trigonal ordered Ga0.5Al0.5Sb (space group P3m1); HSE06@PBE; calculated band-gap energy: 0.83 eV
In4Se3S (space group P-3m1), P-3m1 order with 17% unlike pairs; PBE+D3(BJ); average electron effective mass: 0.09 m_0
trigonal Sn3Pd3Cu2Au4 (space group P3m1); DFT (PBE); cell length a: 4.152 Å; c lattice constant: 16.24 Å; D_calc: 10.89 g/cm³; nearest-neighbor distance averaged over all atoms: 2.616 Å
tetragonal NbTiPb2O6 (space group P4/mmm), under an applied pressure of 5 GPa; DFT (PBE); average DOS within approximately ±0.2 eV of the Fermi level: 0.230 states/eV per atom
LuNiGe2 (space group Immm); DFT (PBE); average volume per atom: 17.2 Å3/atom; vs experiment: volume 16.95 Å³/atom (293 K, diffraction)
rhombohedral CoRuSi4 (space group R-3m), under an applied pressure of 2.5 GPa; LAK; average DOS within approximately ±0.2 eV of the Fermi level: 0.325 states/eV per atom
rhombohedral NaYF4 (sodium yttrium tetrafluoride) (space group R-3m); DFT (PBEsol); calculated smallest direct gap: 6.673 eV
hexagonal gallium monophosphide, biaxial ε_∥ = -1%, (10-10) plane; CHGNet 0.3.0 (machine-learned potential); energy relative to the unstrained structure: 1.094 meV per atom; mean in-plane stress σ_∥ (positive = tensile): -0.852 GPa